Benchmark for K3Mn2F7 (I4/mmm)

Néel temperature: calculated: r2SCAN+U fit to orders, Monte Carlo 56 K; r2SCAN+U 56 K | measured: 58.3 K; 58 K
Lattice constant a: calculated: PBE+U 4.255 Å | measured: 4.19 Å (Sr3Ti2O7 type, X-ray powder diffraction); 4.187 Å (Sr3Ti2O7 type)
Lattice constant c: calculated: PBE+U 21.87 Å | measured: 21.586 Å (Sr3Ti2O7 type); 21.592 Å (Sr3Ti2O7 type, X-ray powder diffraction)